First-principles data

Q: What does PBEsol give for zinc-blende cadmium(II) telluride (F4̄3m)?
A: The bulk modulus K is 42 GPa.
Experimentally, it has a bulk modulus of 42.1 GPa.

Q: What does PET-OMAD-S (machine-learned potential) give for orthorhombic HAlO₂ (Pmn2₁)?
A: The bulk modulus K is 173 GPa.
When it is measured, the bulk modulus is 152 GPa (powder, static compression).

Task: estimate the GLLB-SC result for rhombohedral germanium carbide (R3̄m) (+2.4% (0001) biaxial strain).
Answer: calculated smallest direct gap 1.589 eV

Q: What does PBEsol give for trigonal InBPSb (P3m1) (remark: without LO-TO splitting)?
A: The top zone-centre optical mode is 658 cm⁻¹.

Q: What does GW (G0W0 from PBE) give for hexagonal diamond elemental silicon (+2% (0001) biaxial strain)?
A: The calculated bandgap is 0.9 eV.
Experimentally, unstrained Si (4-layer polytype, P63/mmc) has a band gap of 1.2 eV (optical transmission).

Task: estimate the PET-OMat-S+D3(BJ) (machine-learned potential) result for trigonal YScGaN₃ (P3m1).
Answer: elastic stiffness constant C44 74.44 GPa, ν_VRH 0.319, speed of sound (longitudinal, polycrystalline) 6.982 km/s, transverse sound velocity v_t of the polycrystalline aggregate 3.597 km/s and elastic Debye temperature θ_D 528.5 K

Task: estimate the PBEsol result for cubic indium monophosphide (F4̄3m) (+0.75% (001) biaxial strain).
Answer: frequency of the lowest Γ-point optical mode (negative values denote imaginary frequencies) 291.5 cm⁻¹, orientation-averaged phonon thermal conductivity at 300 K 67.88 W/(m·K), lattice thermal conductivity perpendicular to the c axis at 300 K 68.03 W/(m·K), c-axis component of the lattice thermal conductivity tensor at 300 K 67.58 W/(m·K) and lattice thermal conductivity (κ_xx + κ_yy + κ_zz)/3 at 300 K with one isotope per element 68.61 W/(m·K)
Experimentally, unstrained InP (cubic, F-43m) has a thermal conductivity of 70 W/(m K). Experimentally, unstrained InP (zincblende, F-43m) has a thermal conductivity of 68 W/(m K) (298 K) and a thermal conductivity of 70 W/(m K) (298 K).

Task: estimate the HSE06@PBE result for tetragonal NaZnAs (P4/nmm).
Answer: calculated smallest direct gap 1.230 eV

Q: What does PET-OMat-S (machine-learned potential) give for CoPtIrAl3 (P4mm) (remark: without LO-TO splitting)?
A: The top zone-centre optical mode is 387 cm⁻¹.

Task: estimate the PET-MAD-S 1.6 (machine-learned potential) result for rutile SnO2 (P42/mnm) (+0.5% uniaxial strain along [001]).
Answer: V/N 12 Å3/atom
In the lab, unstrained SnO2 (P42/mnm) shows a volume of 11.91 Å³/atom (diffraction).

Task: estimate the PBE result for B1 scandium monoarsenide (+1.2% (001) biaxial strain).
Answer: bulk resistivity × MFP, c direction 38.86 10⁻¹⁶ Ω m²

Task: estimate the PBEsol result for tetragonal Sb₃AlP₄ (P4̄m2).
Answer: mean density of states in a window of roughly ±0.2 eV centred on E_F 0.344 states/eV per atom